| Formula | Symmetry | Case | Method | Remark | Result | lab value |
|---|---|---|---|---|---|---|
| Sr2IrRuFe2Si4 | C222 | - | PET-OMat-S (machine-learned potential) | - | K0 70 GPa | - |
| rhombohedral Cu₃Sn₂S₂ | R3̄m | constrained to the Pd₃Sn₂S₂ lattice | DFT-r2SCAN | - | mean NN distance 2.430 Å; mean bond length between the Cu site and its 2 nearest neighbours 2.246 Å | - |
| orthorhombic MoPt₂ | Immm | +1.6% biaxial (100) strain at constant perpendicular cell length | HISS | - | min. optical phonon freq. at Γ (imag. as negative) 107.4 cm^-1 | - |
| monoclinic Ba₂LaNbO₆ | C2/m | -1% uniaxial deformation along [010] | DFT-HSE06 | - | theoretical E_gap 4.59 eV | - |
| Cd5STe4 | I-4 | - | WC | doubtful: it includes the strain energy of another functional's geometry | formation energy from the elements -0.41 eV atom⁻¹ | - |
| rhombohedral bismuth selenide | - | -4.5% uniaxial deformation along [0001] | r2SCAN+D3(BJ) | - | unit-cell parameter a 4.184 Å; lattice constant c 27.95 Å; density ρ 7.697 g/cm^3; mean NN distance 2.895 Å; minimum distance from Bi to its nearest neighbors 2.853 Å; maximum first-shell Bi–neighbour separation r_max 3.065 Å | unstrained Bi2Se3 (rhombohedral, R-3m): a = 4.14, c = 28.701 Å (300 K, hexagonal setting, powder XRD), density = 7.66 g/cm³ (293 K) |
| hexagonal Mg₂In | P6̄2m | - | DFT-r2SCAN | - | formation energy from the elements -0.13 eV atom⁻¹ | - |
| tetragonal AgIn₃ | P4/mmm | - | DFT-PBEsol | - | theoretical E_gap 0.00 eV | - |
| orthorhombic MgRhZn | Amm2 | - | DFT-r2SCAN | - | DOS near EF (about ±0.2 eV) 0.244 states/eV per atom | - |
| hexagonal chromium disilicide | - | -0.5% biaxial strain parallel to (0001) | DFT-PBEsol | - | energy relative to the unstrained structure 0.823 meV/atom; mean biaxial stress (tension positive) -2.309 GPa | - |
| trigonal InGa₂Al₃Sb₆ | P3m1 | - | DFT-PBEsol | - | volume per atom 29.8 A^3/atom | - |
| Au4Ge4BiSb3 | P3m1 | - | DFT-PBEsol | - | volume per atom 21.9 A^3/atom | - |